First-principles data

## LiSmO2 in P4/mmm
hybrid DFT (HSE06) results
remark: 4f levels left out
theoretical least direct gap: 2.35 eV

## UO3 in Pnma
DFT (r2SCAN) results
theoretical least direct gap: 2.08 eV
experiment: UO3 (P21): band gap = 2.17 eV (experimental value quoted from Idriss)

## ordered Ba₀.₅Sr₀.₅I₂ in P2₁/c, monoclinic
HSEsol results
theoretical least direct gap: 4.72 eV
density: 4.72 g/cm³
energy above competing phases: 16 meV/atom

## wurtzite-derived zinc silicon nitride
hybrid DFT (HSE06) results
theoretical least direct gap: 5.16 eV
density: 4.90 g/cm³
energy above competing phases: -184 meV/atom

## BaCuNbSe4 in C2
hybrid DFT (HSE06) results
theoretical least direct gap: 2.53 eV

## CaMnNa₃O₅ in P1, triclinic
DFT (r2SCAN) results
theoretical least direct gap: 0.75 eV

## CaCl₃Na₃ in Pm3̄m, cubic
hybrid DFT (HSE06) results
theoretical least direct gap: 0.58 eV

## AgCuF6 in R-3
HSE06+D3 results
theoretical least direct gap: 3.07 eV
density: 4.85 g/cm³